First-principles data

We ran optB86b-vdW on cubic NbLiCu4 (space group F-43m) (keeping the NbPdCu4 lattice) and found that its N(E) within ~0.2 eV of E_F is 0.691 states/eV per atom.

When trigonal arsenic trioxide (space group P31c) (at 5 GPa) is calculated with r²SCAN, the computed E_g^dir is 2.961 eV. Experiment gives As2O3 (monoclinic, P21/c) at ambient pressure a band gap of 4.0 eV.

We ran PET-OMat-S (machine-learned potential) on trigonal In2GaAl3P6 (space group P3m1) and found that its ΔH_f is -0.43 eV per atom.

We ran PBEsol+DMFT on RuWO5 (space group Amm2) and found that its largest persistent d-electron local moment in the paramagnet is 0.191 Bohr magnetons, its largest instantaneous d-electron local moment is 1.544 Bohr magnetons and its m*/m_band is 1.193.

When cubic Ta2TiIr (space group Fm-3m) is calculated with PBEsol (remark: without LO-TO splitting), the highest optical phonon frequency at Γ is 266 cm-1.

When cubic MgK2ZnF6 (space group Fm-3m) is calculated with PET-MAD-S 1.6 (machine-learned potential), the ΔH_f is -3.23 eV per atom.

When Sn4S2TeSe (space group Pm) is calculated with SCAN+rVV10, the CBM effective mass is 0.34 m_e.

We ran PET-MAD-S 1.6 (machine-learned potential) on monoclinic Ga2SbTe3Se (space group Cm) and found that its frequency of the highest optical mode at Γ in the computed cell is 248.2 cm-1.

We ran TM on cubic W3Al (space group Pm-3n) and found that its volume per atom is 15.3 Å^3/atom.

When orthorhombic vanadium pentoxide (space group Pmmn) ([010] axis strained uniaxially by +3%) is calculated with r²SCAN, the volume per atom is 12.7 Å^3/atom. Experiment gives unstrained V2O5 (Pmmn) a volume of 12.65 Å³/atom (diffraction).

We ran PET-OMAD-S (machine-learned potential) on LaTaSi (space group P4/nmm) and found that its softest optical mode frequency at q = 0 (negative if unstable) is 81.30 cm-1.

When rhombohedral Ca2AuO2Br (space group R-3m) is calculated with HSE06, the ΔH_f is -2.12 eV per atom.

We ran CAM-B3LYP on orthorhombic C4N6 (space group Cmce) (at 6 GPa) and found that its computed band gap E_g is 5.98 eV.

When Ag2Pd2Ni (space group P2/m) is calculated with PBEsol, the theoretical density is 11.09 g cm⁻³, the average nearest-neighbor distance is 2.652 angstrom, the unit-cell parameter a is 4.792 angstrom, the b lattice parameter is 2.746 angstrom, the cell parameter along the c axis is 11.22 angstrom and the lattice angle β of the conventional cell is 98.57 degrees.

We ran r²SCAN on lonsdaleite silicon (-3% (10-10) biaxial strain) (remark: without LO-TO splitting) and found that its highest optical phonon frequency at Γ is 542 cm-1. Measurements on unstrained Si (4-layer polytype, P63/mmc) find a highest zone-centre phonon of 516 cm⁻¹ (powder, Raman at room temperature).

We ran r²SCAN+D3(BJ) on monoclinic HfZrS3Te (space group Cm) and found that its volume per atom is 25.2 Å^3/atom.